Calculated properties

## tetragonal InKTe2 (#140)
HSE06 results
theoretical smallest direct band-gap energy E_g,dir: 2.01 eV

## monoclinic lithium nickel oxide (#12)
r2SCAN results
remark: the magnetic order is undecided
total magnetic moment per atom: 0.00 μB/atom

## PbIBr (Pnma)
rev-vdW-DF2 results
total magnetic moment per atom: 0.00 μB/atom

## tetragonal Cu2GaScY (#136)
r2SCAN results
cell volume per atom: 18.3 A^3/atom

## EuIr2GeAs (I4mm)
r2SCAN results
bulk modulus B: 98 GPa

## orthorhombic CaGeH2Sr2 (#63)
r2SCANh results
theoretical smallest direct band-gap energy E_g,dir: 1.10 eV
density ρ: 3.37 g/cm3

## monoclinic FeKN3Ta (#9)
r2SCAN+rVV10 results
current spin polarization along the optimal direction: 0.0 %
maximum altermagnetic spin splitting: 0.00 eV
average altermagnetic spin splitting: 0.000 eV
energy by which the lowest altermagnetic ordering is favored over its best non-AM competitor: -0.8 meV per magnetic atom

## monoclinic LaNaSr2Te4 (#6)
r2SCAN results
density ρ: 4.81 g/cm3
energy relative to competing phases: 28 meV per atom
cohesive energy per atom: 4.04 eV atom⁻¹

## monoclinic lanthanum nickel manganite (#14)
r2SCAN+U results
maximum local magnetic moment: 2.73 μ_B
saturation magnetic polarisation J_s: 0.50 T
min(E_non-FM) − E_FM: 30 meV per magnetic atom
lab value: saturation moment per atom = 0.425 μB (B-site ordered monoclinic double perovskite, ceramic, 10 K, SQUID-VSM magnetometry); La2NiMnO6 (double perovskite): ordered moment = 3 μB (ceramic, for Mn, neutron diffraction)

## CsRuO3 (Pbcm)
r2SCAN results
maximum local magnetic moment: 0.42 μ_B
saturation magnetic polarisation J_s: 0.12 T
min(E_non-FM) − E_FM: 0.0 meV per magnetic atom

## monoclinic Li2S4SiZn (#7)
r2SCAN, static, by perturbation theory results
zero-frequency second-order non-linear optical coefficient d of the powder: 3.68 pm/V
largest zero-frequency second-harmonic coefficient d for co-polarized fields: 6.30 pm/V

## monoclinic BMg2O5Sc (#10)
r2SCAN results
theoretical E_g: 3.89 eV

## trigonal O8Pb2Si2Th (#143)
r2SCAN results
theoretical E_g: 3.32 eV

## RbCrCl2 (P4/mmm)
r2SCAN results
maximum local magnetic moment: 3.70 μ_B
saturation magnetic polarisation J_s: 0.00 T
min(E_non-FM) − E_FM: -104 meV per magnetic atom

## orthorhombic CsRbSe2 (#44)
r2SCAN results
heat of formation: -1.11 eV atom⁻¹

## trigonal Ba2Ni2O5 (#156)
r2SCAN+U results
density ρ: 5.71 g/cm3

## orthorhombic MgMnO5Sr2 (#38)
r2SCAN+U results
heat of formation: -2.66 eV atom⁻¹

## orthorhombic AgI3Rb2 (#62)
HSEsol results
cell volume per atom: 40.9 A^3/atom
lab value: volume = 41.90 Å³/atom (diffraction)

## hexagonal scandium monosulfide (#194)
PBE results
total magnetic moment per atom: 0.00 μB/atom

## tetragonal EuP2Ru2 (#139)
r2SCAN+rVV10 results
maximum local magnetic moment: 6.76 μ_B
saturation magnetic polarisation J_s: 0.95 T
unsigned degree of spin polarisation at E_F: 35 %
min(E_non-FM) − E_FM: 10 meV per magnetic atom

## tetragonal CoGa2 (#123)
r2SCAN results
density ρ: 7.84 g/cm3
energy relative to competing phases: 46 meV per atom
cohesive energy per atom: 3.63 eV atom⁻¹
density of states at the Fermi level: 0.32 per eV per atom

## RbFe2F7 (Pmc21)
r2SCAN+U results
cell volume per atom: 14.5 A^3/atom

## monoclinic Co2NiSiTa2 (#12)
r2SCAN results
elastic shear modulus: 143 GPa
Young's modulus (Y): 360 GPa

## LiBe2CrO4 (P3m1)
r2SCAN+U results
cell volume per atom: 8.1 A^3/atom